First-principles data

| crystal | space group | case | functional | remark | result | expt. |
|---|---|---|---|---|---|---|
| Mg3ZnTe4 | Cmmm | - | r²SCAN | - | formation energy per atom -0.77 eV/atom | - |
| BAl₇N₈ | Pm | - | GGA-PBE | - | B-site bond length averaged over the 4 nearest neighbours 1.714 angstrom | - |
| Li2NaAs | Fm-3m | - | GGA-PBE | - | orientationally averaged effective hole mass (harmonic average) 0.268 m_e; arithmetic mean of the Voigt and Reuss shear moduli 24.13 GPa; aggregate Young's modulus Y (VRH) 58.52 GPa; elastic constant C11 60.15 GPa; elastic constant C12 20.82 GPa | - |
| La3Si2 | P4/mbm | -2.4% biaxial strain in the (001) plane, other dimensions held | r²SCAN | - | average nearest-neighbour interatomic distance 2.862 angstrom; distance from silicon to the closest atom in its first coordination shell 2.386 angstrom; largest Si–ligand distance in the first coordination shell 2.386 angstrom | - |
| zinc-blende gallium(III) nitride | F4̄3m | +2% biaxial strain in the (110) plane | GGA-PBE | - | orientationally averaged effective hole mass (harmonic average) 0.342 m_e | unstrained GaN (wurtzite, P63mc): hole mass 0.8 m_e |
| hexagonal diamond elemental silicon | - | - | GGA-PBEsol | - | Debye temperature Θ_D from the average sound velocity 616.1 K | Si (phase not stated): Debye temperature 645 K (listed as high-temperature value) |
| Pd₂CoFe | Fm3̄m | on the lattice of FeCoNi2 | GGA-PBEsol | - | DOS within ~0.2 eV of E_F 1.430 states/eV per atom; average band velocity magnitude at E_F 2.579 10⁵ m/s; spin polarisation in the vicinity of the Fermi level -52.70 %; maximum site-projected spin moment 2.685 μB | - |
| trimagnesium diantimonide | P3̄m1 | -3% biaxial strain in the (10-10) plane | GGA-PBEsol | - | length of lattice vector c 6.969 angstrom; crystal density 4.203 g/cc; average nearest-neighbour interatomic distance 2.845 angstrom; distance from antimony to the closest atom in its first coordination shell 2.807 angstrom; largest Sb–ligand distance in the first coordination shell 3.159 angstrom; ε_⊥ (normal to the (101̄0) plane) 2.923 % | unstrained Mg3Sb2 (La2O3 type, P-3m1): a = 4.582, c = 7.243 Å (alpha form); unstrained Mg3Sb2 (P-3m1): density 4.088 g/cm³ (298 K) |
| NiCo₂Fe | P4mm | - | revPBE | - | DOS within ~0.2 eV of E_F 0.834 states/eV per atom; average band velocity magnitude at E_F 3.351 10⁵ m/s; spin polarisation in the vicinity of the Fermi level -60.41 %; maximum site-projected spin moment 2.642 μB | - |
| Ni₂Au | I4/mmm | spins alternating (110) planes | LAK | - | net spin moment 0.00 μB per atom | - |
| NbTi₃ZrN₅ | I4mm | - | GGA-PBE | - | formation energy per atom -1.53 eV/atom | - |
| mercuric sulfide | P6₃mc | +2.25% biaxial strain in the (0001) plane | PET-MAD-S 1.6 (machine-learned potential) | - | strain energy 6.849 meV per atom; direction-averaged in-plane stress σ_ip (positive for tension) 1.895 GPa | - |
| ordered AlAs₀.₅Sb₀.₅ | P4̄m2 | - | PBEsol+D3(BJ)+SOC | - | transverse elastic wave velocity in the polycrystal 2.847 km/s; Debye temperature Θ_D from the average sound velocity 322.5 K | - |
| Ti₂HfSiO₈ | Pmmm | at 7.5 GPa | GGA-PBE | - | theoretical smallest direct gap 1.264 eV | - |
| BST 50/50 | Pmm2 | - | GGA-PBE | - | electron effective mass 0.63 m_e | - |
| NiRuGe | P6₃/mmc | - | PET-OMat-S (machine-learned potential) | - | frequency of the lowest Γ-point optical mode (negative values denote imaginary frequencies) -107.1 cm^-1 | - |
| Ni₂RuPdGe₂Si₂ | Pm | at 5 GPa | GGA-PBE | - | unit cell dimension a 6.170 angstrom; unit-cell parameter b 3.121 angstrom; length of lattice vector c 11.26 angstrom; crystal density 8.061 g/cc; average nearest-neighbour interatomic distance 2.362 angstrom; distance from nickel to the closest atom in its first coordination shell 2.297 angstrom | - |
| wurtzite ZnSe | P63mc | +1% biaxial strain in the (0001) plane | GGA-PBE | - | ε_⊥ (normal to the (0001) plane) -0.548 % | - |
| 3R-CuScO₂ | - | - | r2SCAN+D3(BJ) | doubtful | orientationally averaged effective hole mass (harmonic average) 0.952 m_e | - |
| ZrHfPbBaO₆ | Pmmm | - | LAK | - | theoretical smallest direct gap 4.412 eV | - |
| AlN | F-43m | -2% biaxial strain in the (111) plane | MEAM (force field) | - | volume 10.2 Å³ per atom | unstrained AlN (P63mc): volume 10.43 Å³/atom (diffraction) |
| Nb₂TaSrC₆ | Cm | -2.4% biaxial strain in the (010) plane | GGA-PBE | - | DOS within ~0.2 eV of E_F 0.397 states/eV per atom; strain energy 10.58 meV per atom; direction-averaged in-plane stress σ_ip (positive for tension) -5.639 GPa | - |
| iron monosilicide | P6/mmm | - | GGA-PBE | - | crystal density 5.349 g/cc; average nearest-neighbour interatomic distance 2.389 angstrom; unit cell dimension a 4.833 angstrom; length of lattice vector c 3.864 angstrom; minimum pair distance r_min around Fe sites 2.383 angstrom | FeSi (cubic, P213): density 6.1 g/cm³ (298 K) |
| Ti2CN | R-3m | at 5 GPa | optB86b-vdW | - | DOS within ~0.2 eV of E_F 0.321 states/eV per atom; average band velocity magnitude at E_F 6.131 10⁵ m/s | - |
| zinc-blende BP | F-43m | - | GGA-PBE | - | B_0 162 GPa | bulk modulus 172 GPa |
| CdSn2O5 | Cmcm | - | GGA-PBEsol | - | volume 14.5 Å³ per atom | - |
| CrIrK₆F₁₂ | R3̄m | at 4 GPa | LDA | - | theoretical band-gap energy 2.22 eV | - |
| Co₃Cu | P6̄m2 | - | GGA-PBEsol | - | DOS within ~0.2 eV of E_F 1.032 states/eV per atom; average band velocity magnitude at E_F 2.762 10⁵ m/s; spin polarisation in the vicinity of the Fermi level -67.03 %; maximum site-projected spin moment 1.655 μB | - |
| silicon dioxide | Pna2₁ | +2.4% uniaxial strain along [010] | Vashishta (force field) | - | volume 14.3 Å³ per atom | unstrained SiO2 (P3221): volume 13.03 Å³/atom (diffraction) |
| SrZnH2F2 | Cmmm | - | GGA-PBE | - | electron effective mass 0.70 m_e | - |
| ScGa2AlO6 | Cm | +4.5% biaxial strain in the (001) plane | LDA | - | electron effective mass 0.34 m_e | - |
| WVSi₄ | C2/m | +2% uniaxial strain along [010] | r²SCAN | - | volume 13.1 Å³ per atom | - |